{"compound": "α-titanium", "system": "under uniaxial strain of +1% in the [11-20] direction", "method": "HSE", "remark": "without LO-TO splitting", "highest optical phonon frequency at Γ [1/cm]": 181}
{"compound": "SrIrRhO6 (strontium iridium rhodium oxide)", "space_group": "P312", "method": "MS-PBEl", "remark": "doubtful", "volume per atom [Å^3/atom]": 14.3}
{"compound": "stannite Cu2CdSiTe4", "space_group": "I-42m", "system": "under uniaxial strain of -2% in the [100] direction", "method": "GGA-PBEsol", "lowest optical phonon frequency at Γ (imaginary shown as negative) [1/cm]": 40.73}
{"compound": "BaSrAg2P2 (barium strontium silver phosphide)", "space_group": "P-3m1", "system": "(0001) biaxial strain, ε = -2.4%", "method": "PET-MAD-S 1.6 (machine-learned potential)", "remark": "without LO-TO splitting", "highest optical phonon frequency at Γ [1/cm]": 252}
{"compound": "SnSi4Ge2C", "space_group": "Cm", "system": "(001) biaxial strain, ε = -4.5%", "method": "DFT-LDA", "mean biaxial stress (tension positive) [GPa]": -7.427}
{"compound": "La2FeNiO6 (lanthanum iron nickel oxide)", "space_group": "R-3", "method": "r²SCAN", "remark": "doubtful", "volume per atom [Å^3/atom]": 11.7}
{"compound": "Ca4P2IBr", "space_group": "P2/m", "method": "GGA-PBEsol", "remark": "without LO-TO splitting", "highest optical phonon frequency at Γ [1/cm]": 291}
{"compound": "dititanium oxide (Ti2O)", "space_group": "Cmcm", "method": "HISS", "electronic density of states near the Fermi level (within about 0.2 eV) [states/eV per atom]": 0.196}
{"compound": "CaInVF6", "space_group": "P312", "system": "-2.25% uniaxial strain along [0001], other dimensions held", "method": "HSEsol", "net magnetic moment μ [μ_B/atom]": 0.22}
{"compound": "MgCaO2 (magnesium calcium oxide)", "space_group": "Pmmn", "method": "HSE", "calculated electronic band gap [eV]": 5.87}
{"compound": "Pt5GaP", "space_group": "P4/mmm", "system": "-4.5% uniaxial strain along [110]", "method": "GGA-PBEsol", "lowest optical phonon frequency at Γ (imaginary shown as negative) [1/cm]": 61.00}
{"compound": "Zn3GaAlO6 (zinc gallium aluminum oxide)", "space_group": "R3m", "method": "GGA-PBEsol", "static k value": 12.0}
{"compound": "Cd3Mg3S2Se4", "space_group": "P-3m1", "method": "PET-OMat-S (machine-learned potential)", "G_VRH [GPa]": 35.66, "Hill-averaged Young's modulus [GPa]": 90.35, "elastic modulus C11 [GPa]": 112.8, "elastic modulus C12 [GPa]": 39.88, "elastic modulus C13 [GPa]": 40.79, "elastic modulus C33 [GPa]": 112.5}
{"compound": "intermetallic Sc2RuCd2", "space_group": "I4/mmm", "method": "r²SCAN", "lowest optical phonon frequency at Γ (imaginary shown as negative) [1/cm]": 86.10}
{"compound": "rubidium hexafluorohafnate (Rb2HfF6)", "space_group": "P-3m1", "method": "GGA-PBEsol", "lowest optical phonon frequency at Γ (imaginary shown as negative) [1/cm]": 19.24, "mean high-frequency relative permittivity": 2.224, "long-wavelength index of refraction (isotropic average)": 1.491, "double refraction (ne − no)": -0.018}
{"compound": "Zr3N2O3", "space_group": "Cmcm", "method": "r²SCAN", "remark": "without LO-TO splitting", "highest optical phonon frequency at Γ [1/cm]": 708}
{"compound": "rock-salt magnesium selenide", "method": "GGA-PBEsol", "shear sound speed (polycrystalline) [km/s]": 3.240, "Debye temperature from elastic constants [K]": 391.9}
{"compound": "Zn2SnGeP4", "space_group": "I-4", "method": "r²SCAN+D3(BJ)-ATM", "calculated minimum vertical band gap [eV]": 1.613}
{"compound": "Sn3Ge3Se2Te4", "space_group": "Cm", "method": "rVV10", "remark": "doubtful: the cell's symmetry or starting geometry may have kept it from a lower structure", "lowest optical phonon frequency at Γ (imaginary shown as negative) [1/cm]": 41.78}
{"compound": "intermetallic TaZn", "space_group": "P4/mmm", "method": "r²SCAN", "calculated electronic band gap [eV]": 0.00}
{"compound": "RbSnSb (rubidium tin antimonide)", "space_group": "R3m", "method": "HSE12", "calculated electronic band gap [eV]": 0.95}
{"compound": "sodium bismuth sulfide (NaBiS2)", "space_group": "R-3m", "method": "DFT-LDA", "calculated electronic band gap [eV]": 1.26, "observed": "NaBiS2 (alloy, Fm-3m): band gap = 1.4 eV (nanostructure, optical absorption)"}
{"compound": "CsAgSeF6", "space_group": "P312", "method": "GGA-PBEsol", "G_VRH [GPa]": 6.03, "Hill-averaged Young's modulus [GPa]": 16.53, "elastic modulus C11 [GPa]": 38.73, "elastic modulus C12 [GPa]": 29.66, "elastic modulus C13 [GPa]": 13.86}
{"compound": "ZrCuAg2", "space_group": "I-4m2", "system": "on the lattice of ZrAuAg2", "method": "DFT-LDA", "electronic density of states near the Fermi level (within about 0.2 eV) [states/eV per atom]": 0.735, "Fermi-surface average of vF [10⁵ m/s]": 3.821}